DFT results

With OFR2, we obtain for the (100) SnGeTe2 surface [Fdd2, no. 43] (19.4 Å film) (remark: doubtful: it includes the strain energy of another functional's geometry) a surface formation energy of 0.4 J/m². With PBEsol+D3, we obtain for a 2D slab of CdAt2 [R-3m, no. 166] (2 layers) an ionization energy of 5.7 eV. With HSE06, we obtain for the (100) SrCaTe4 surface [P4/nbm, no. 125] (13.7 Å film) an average nearest-neighbor distance of 2.954 Å, a slab thickness between the outermost nuclei of 12.57 Å and a shortest interatomic distance d_min of 2.766 Å. With r2SCAN+SOC, we obtain for a Ga_C center (site 1 of 3) in Cu2C3S3 [P-1, no. 2] (1 in 12) (remark: doubtful: it includes the strain energy of another functional's geometry) a substitutional energy of 1.3 eV. Calculations on BeCd3S2Te2 [R3m, no. 160] with r²SCAN yield a formation energy of -0.7 eV per atom. Calculations on a Bi_i (q = 0) center in HfPd9Bi2 [P4/mmm, no. 123] (24-atom cell) with optPBE-vdW yield a N(E) within ~0.4 eV of E_F of 0.351 states/eV per atom. With r²SCAN, we obtain for N substituting for S in a sheet of GeS (6.25% N) (remark: doubtful: a missing or small moment may come from starting with too little spin, or none) a WF of 6.1 eV. Calculations on the (110) Ru3RhAl4 surface [P4/mmm, no. 123] (8.4 Å film) with r2SCAN+SOC (remark: doubtful: it includes the strain energy of another functional's geometry) yield a surface formation energy of 2.4 J/m². With r²SCAN, we obtain for TaPt3 [Pmmn, no. 59] a volume of 16 Å³/atom. In the lab, it shows a volume of 15.39 Å³/atom (diffraction). Calculations on Ba3NiRu2Ir3As6 [F222, no. 22] with PET-OMat-S (machine-learned potential) yield a Voigt–Reuss–Hill shear modulus of 36.52 GPa, a Hill-averaged Young's modulus of 94.48 GPa, a highest phonon frequency at q = 0 for the cell used in the calculation of 256.8 cm^-1, an alloy formation enthalpy from the I-4m2 parent compounds BaRuIrAs2 and BaNiIrAs2 of -3.493 meV per atom, a Poisson's ratio (Voigt–Reuss–Hill average) of 0.294 and a longitudinal sound velocity v_l (polycrystalline) of 3.800 km/s. Calculations on TaNb7N4 [P3m1] with HSE06 yield a N(E) within ~0.4 eV of E_F of 0.323 states/eV per atom. Calculations on a Hg_Zn center in chalcopyrite zinc silicon arsenide (1 in 16) with PBEsol yield a substitutional energy of 0.8 eV. With HSEsol, we obtain for Ca2CuAu [Cmmm, no. 65] a volume of 23 Å³/atom. With LDA+U, we obtain for Cl substituting for Se in NpOSe [P4/nmm] (1 in 8) a net spin magnetization integrated over the cell of 25.19 μ_B and a highest spin magnetic moment among all atomic sites of 3.062 μ_B. With PBEsol+SOC, we obtain for the (10-10) Li3CeSb2 surface [P-3m1, no. 164] (7.9 Å film) a surface formation energy of 1.0 J/m². Calculations on a 2D slab of SbSeCl [R-3m, no. 166] (3 layers) with HSE06+D3 (remark: doubtful) yield an EA of 5.2 eV. With PBEsol, we obtain for the (001) Cr2ZrS4 surface [C2/m, no. 12] (5.4 Å film) a N(E) within ~0.2 eV of E_F of 0.543 states/eV per atom, a spin polarization P close to the Fermi level of 16.46 % and a highest spin magnetic moment among all atomic sites of 1.585 μ_B. With LDA, we obtain for a 2D slab of In4Se3S (remark: doubtful: it includes the strain energy of another functional's geometry) a formation energy of -0.5 eV per atom. With HSE06, we obtain for a neutral Ag vacancy (site 1 of 7) in Ag14GaSn [Amm2] (32-atom cell, from the pure elements) (remark: doubtful: it includes the strain energy of another functional's geometry) a formation energy of 0.9 eV. With vdW-DF-cx, we obtain for a thin film exposing the (100) face of AuCu2Zn (about 8 Å thick, with Hg for the outermost Au) a WF of 3.8 eV. Calculations on a Nb_In center in φ-AgIn2 [I4/mcm, no. 140] (1 in 16) with v2-sregTM yield a N(E) within ~0.4 eV of E_F of 0.477 states/eV per atom. With HSE06, we obtain for a Tl_i (q = 0) center in NaTl2MnCl6 [I4/m, no. 87] (30-atom cell) a theoretical widest band gap in the vicinity of the Fermi level of 1.806 eV, a theoretical energy gap between occupied and unoccupied states of 0.809 eV, a net spin magnetization integrated over the cell of 13 μ_B and a highest spin magnetic moment among all atomic sites of 4.530 μ_B. Calculations on a thin film exposing the (100) face of LaPdGe2Si (about 11 Å thick (on the ordered crystal's own axes), with Pr for the outermost La) with PBEsol yield a highest spin magnetic moment among all atomic sites of 2.184 μ_B. With r²SCAN, we obtain for Ru substituting for Os in CsRb2OsO4 [I-4m2] (1 in 4) a length of lattice vector a of 6.610 Å, a lattice parameter c of 7.756 Å, a mean dopant–neighbour distance over the 4 closest atoms of 1.880 Å and a relative change in volume per atom of 0.181 %.